{"formula": "bismuth aluminum oxide Bi₃AlO₆", "sg": "R3", "case": "biaxially strained by +3% in the (0001) plane", "xc": "PET-OMAD-S+D3(BJ) (machine-learned potential)", "cell volume per atom [Å3/atom]": 13.7}
{"formula": "strontium lead titanium oxide SrPbTi₂O₆", "sg": "I4mm", "case": "under uniaxial strain of -2.25% in the [001] direction", "xc": "PBEsol", "calculated minimum vertical band gap [eV]": 2.026}
{"formula": "lanthanum yttrium aluminum oxide LaYAl₂O₆", "sg": "P4/mmm", "xc": "r2SCAN+D3(BJ)-ATM", "lowest ω_opt(Γ) (< 0 if imaginary) [1/cm]": -61.62}
{"formula": "ordered Sn₀.₂₅Ge₀.₇₅Se₀.₅S₀.₅", "sg": "Pm", "xc": "GW (G0W0@PBE)", "calculated band gap [eV]": 1.04}
{"formula": "CdZnSe2", "sg": "P3m1", "xc": "Stillinger-Weber (force field)", "C44 [GPa]": 24.49, "polycrystalline Poisson's ratio ν (Hill average)": 0.286, "longitudinal acoustic velocity (polycrystalline average) [km/s]": 4.250, "S-wave velocity of the polycrystalline material [km/s]": 2.327, "Debye temperature from elastic constants [K]": 263.9}
{"formula": "4H-strontium manganite", "case": "under uniaxial strain of +0.8% in the [11̄00] direction", "xc": "CHGNet 0.3.0 (machine-learned potential)", "remark": "not the ground state", "cell volume per atom [Å3/atom]": 12.3, "lab value": "unstrained SrMnO3 (P63/mmc): volume 11.64 Å³/atom (diffraction)"}
{"formula": "intermetallic Pt₃Ag", "sg": "Pm3̄m", "case": "at the lattice parameters of Pt₃Zn", "xc": "PBE+rVV10L", "Fermi velocity averaged over the Fermi surface [10⁵ m/s]": 4.418}
{"formula": "Sc₂BaSi₂O₈", "sg": "P3̄", "case": "at the lattice parameters of BaAl₂Si₂O₈", "xc": "PBEsol", "mean nearest-neighbour distance [Å]": 1.728, "⟨d_NN⟩ (Sc site, 4-fold coordination) [Å]": 1.927}